First-principles data

With r²SCAN, we obtain for intermetallic ScTa2Ru (Immm) a heat of formation of -0.28 eV atom⁻¹.
Calculations on intermetallic TiRhZn (P-3m1) with r²SCAN yield a heat of formation of -0.64 eV atom⁻¹.
As measured, CsBr3 (Pnma) has a formation enthalpy of -432.6 kJ/mol, or -1.121 eV/atom (298.15 K, National Bureau of Standards evaluation of measurements). With HSE, we obtain for CsBr3 (R-3m) a heat of formation of -1.07 eV atom⁻¹.
Calculations on the potassium lithium tantalum oxide KLiTa2O6 (R3) with DFT-LDA yield a heat of formation of -3.10 eV atom⁻¹.
Calculations on BSi2P (I-42d) with r²SCAN yield a heat of formation of -0.20 eV atom⁻¹.
With DFT-LDA, we obtain for the beryllium phosphide BeP2 (C2/c) (remark: doubtful: it includes the strain energy of another functional's geometry) a heat of formation of -0.35 eV atom⁻¹.
With vdW-DF3-opt2, we obtain for Mg8SbAs3N2 (Amm2) (remark: doubtful: it includes the strain energy of another functional's geometry) a heat of formation of -0.63 eV atom⁻¹.
Calculations on the magnesium cadmium zinc sulfide MgCdZnS3 (P6_3mc) with DFT-LDA (remark: doubtful: it includes the strain energy of another functional's geometry) yield a heat of formation of -1.01 eV atom⁻¹.